First-principles data

HISS gives Pd3Cu2 in R-3m (on the lattice of Ni3Cu2) a D(E) averaged from about 0.2 eV below to about 0.2 eV above E_F of 0.498 states/eV per atom.
SevenNet-0 (machine-learned potential) gives Na4KI5 in R-3m (remark: without LO-TO splitting) a top zone-centre optical mode of 146 cm^-1.
OFR2 gives LiMgPdSn-type MnFeCoGa (+0.75% biaxial strain in the (001) plane) (remark: doubtful) a magnetic moment of 0.76 Bohr magnetons per atom. Measurements on unstrained MnFeCoGa (F-43m) find a saturation moment per atom of 0.8025 μB (5 K, SQUID magnetometry).
r2SCAN+rVV10 gives CdGeIn2O5 in P3m1 a harmonic average of the effective mass of holes over crystal directions of 1.684 m_e.
r2SCAN predicts that CsCl-type NiTi (at 8 GPa) has a spectral reflectance at 589 nm of 27.70 %, an imaginary part of the refractive index at 589 nm of 1.167, a 193 nm refractive index of 0.727 and an imaginary part of the refractive index at 193 nm of 2.247.
PBEsol+DMFT predicts that Nb in R-3m has a maximum long-time d-shell magnetic moment in the paramagnetic phase of 0.159 Bohr magnetons, a largest unscreened (instantaneous) d-shell local moment of 1.749 Bohr magnetons and a quasi-particle mass in units of the bare band mass of 1.129.
r2SCAN gives La6Co2Pt in P-31m a formation energy of -0.25 eV atom⁻¹.
MACE-MPA-0 (machine-learned potential) predicts that CaCo2O3 in Cmmm (remark: doubtful: the cell is unstable against strain in DFT) has a bulk modulus B_0 of 72 GPa.
SevenNet-0 (machine-learned potential) gives MgRhF6 in P3 a polycrystalline shear wave velocity of 2.368 km s⁻¹ and a Debye characteristic temperature from elastic data of 323.2 K.
HSE06 predicts that MgZn2Te3 in Imm2 has a computed band gap of 2.58 eV.
vdW-DF3-opt2 gives Pt2ZnAl2 in P-3m1 (at 8 GPa) a D(E) averaged from about 0.2 eV below to about 0.2 eV above E_F of 0.301 states/eV per atom.
PBEsol predicts that RbKCu4Cl4I2 in Pm (+1.5% biaxial strain in the (100) plane) has an average volume per atom of 25.8 Å^3/atom.